First-principles data

Within HISS, orthorhombic Mo-Pt-Au compound Mo₂PtAu [Cmmm, no. 65] (cell parameters taken from Nb₂PtAu) is found to have a density of states within about 0.2 eV of the Fermi level of 0.712 states/eV per atom and a mean Fermi velocity of 4.309 10⁵ m/s.

Within hybrid DFT (HSE06), trigonal InAl₅AsSb₅ [P3m1, no. 156] ((112̄0) plane strained biaxially by +3%) (remark: without LO-TO splitting) is found to have a top optical phonon of 341 cm⁻¹.

zinc blende AlAs [F4̄3m, no. 216] ((111) plane strained biaxially by -1%) was studied in MACE-MPA-0 (machine-learned potential), where its volume equals 23.1 Å³ per atom. Experimentally, unstrained AlAs (F-43m) has a volume of 22.67 Å³/atom (diffraction).

WNi2Al [P4/mmm] was studied in r2SCAN-L, where its density of states within about 0.2 eV of the Fermi level equals 0.893 states/eV per atom and its mean Fermi velocity equals 3.504 10⁵ m/s.

trigonal hafnium niobium sulfide (HfNb₂S₆) [P3̄1m, no. 162] was studied in r2SCAN+D3(BJ), where its density of states within about 0.2 eV of the Fermi level equals 0.540 states/eV per atom.

Within HSE06+D3(BJ), trigonal ordered HfS₀.₆SeTe₀.₄ [P3m1, no. 156] is found to have a calculated band gap of 0.00 eV.

monoclinic yttrium phosphide (YP₅) [P2₁/m, no. 11] (-0.8% uniaxial deformation along [010]) was studied in hybrid DFT (HSE06), where its calculated smallest direct gap equals 1.362 eV, its energy relative to the unstrained cell equals 0.670 meV/atom and its uniaxial stress, positive in tension equals -1.328 GPa.

orthorhombic ordered La₃Zn₀.₅Cd₁.₅ [Amm2, no. 38] was studied in DFT-PBEsol, where its volume equals 28.6 Å³ per atom.

Within r2SCAN+D3(BJ), orthorhombic ordered YIn₀.₅Ga₀.₅N₂ [Amm2, no. 38] is found to have a mean electron mass of 0.23 electron masses.

tetragonal Fe-Pt compound Fe₂Pt₃ [I4/mmm, no. 139] was studied in DFT-PBEsol (remark: without LO-TO splitting), where its top optical phonon equals 266 cm⁻¹.

Within DFT-PBEsol, Y3LuB4 [Cm] (-1.6% biaxial strain in the (001) plane) is found to have a lowest optical phonon at the zone centre (negative if imaginary) of 115.6 cm⁻¹.

Within GW (G₀W₀@r2SCAN), trigonal TiSi₂C₃ [P3m1, no. 156] is found to have a calculated smallest direct gap of 2.060 eV.

Within MACE-MPA-0 (machine-learned potential), trigonal KNaPH [P3m1, no. 156] is found to have a lowest optical phonon at the zone centre (negative if imaginary) of 79.08 cm⁻¹.

Within PET-MAD-S 1.6 (machine-learned potential), monoclinic ordered LiScSe₁.₅Te₀.₅ [C2, no. 5] is found to have a lowest optical phonon at the zone centre (negative if imaginary) of 59.45 cm⁻¹.

Within hybrid DFT (HSE06), rhombohedral cesium erbium telluride (CsErTe₂) [R3̄m, no. 166] (remark: not the ground state) is found to have a volume of 39.2 Å³ per atom.

tetragonal barium iron rhodium phosphide (BaFeRhP₂) [I4̄m2, no. 119] (+1% axial strain along [001] at fixed cross-section) was studied in DFT (r2SCAN), where its lowest optical phonon at the zone centre (negative if imaginary) equals 83.04 cm⁻¹.

triclinic Al₆AsP₃Sb₂ [P1, no. 1] was studied in PET-MAD-S 1.6+D3(BJ) (machine-learned potential), where its elastic Debye temperature equals 387.2 K.

hexagonal Sc-Ir-Sn compound Sc₃Ir₂Sn₃ [P6̄2m, no. 189] was studied in PET-OMat-S (machine-learned potential) (remark: without LO-TO splitting), where its top optical phonon equals 237 cm⁻¹.

Within DFT (r2SCAN), cubic Sc-Pt compound ScPt₇ [Fm3̄m, no. 225] is found to have an energy of formation of -0.56 eV per atom.

Within revTPSS, tetragonal Mo-Ru-Al compound MoRu₅Al₄ [P4/mmm, no. 123] is found to have an energy of formation of -0.52 eV per atom.

Within DFT-PBEsol, tetragonal Mo-Ru-Rh-Al compound MoRu₂RhAl₂ [P4mm, no. 99] is found to have an energy of formation of -0.52 eV per atom.

trigonal AsSeCl [P3m1, no. 156] (at 4 GPa) was studied in r2SCAN+D3(BJ), where its volume equals 21.7 Å³ per atom.

Within DFT-PBEsol, orthorhombic SnPb₃SSe₃ [Pmm2, no. 25] is found to have a shear modulus (Hill average) of 26.07 GPa, a Young's modulus (Hill average) of 66.73 GPa, a highest zone-centre vibration of the computed cell of 187.2 cm⁻¹, a Poisson's ratio (Hill average) of 0.280, a longitudinal speed of sound in a polycrystal of 3.339 km/s and a transverse speed of sound in a polycrystal of 1.845 km/s.

MgCuO2 [Cmme] (+3% uniaxial strain along [010], other dimensions held) was studied in r2SCAN+D3(BJ), where its density of states within about 0.2 eV of the Fermi level equals 0.259 states/eV per atom, its energy relative to the unstrained cell equals 7.861 meV/atom and its uniaxial stress, positive in tension equals 8.518 GPa.